Calculated properties

With rSCAN, we obtain for fluorite-type SiO2 (space group Fm-3m) a volume per atom of 7.7 Å³/atom. Experiment gives SiO2 (P3121) a volume of 12.58 Å³/atom (diffraction).

Calculations on MnFeCo (space group I4mm) (uniaxially strained by +2% along [100]) with MEAM (force field) yield a strain energy of 0.506 meV per atom and an applied uniaxial stress (σ > 0 for tension) of 0.635 GPa.

Calculations on rock-salt AgBr (space group Fm-3m) with PW91 (remark: without LO-TO splitting) yield a highest Γ-point phonon frequency of 72 cm⁻¹. When it is measured, the highest zone-centre phonon is 85 cm⁻¹ (25 K, far-infrared reflection).

Calculations on YNbO4 (space group P21) (-3% equibiaxial strain in (001)) with HSE06@PBE yield a theoretical band gap of 4.71 eV. Experimentally, unstrained YNbO4 (monoclinic fergusonite, C2/c) has a band gap of 4.56 eV (powder, 300 K, diffuse reflectance).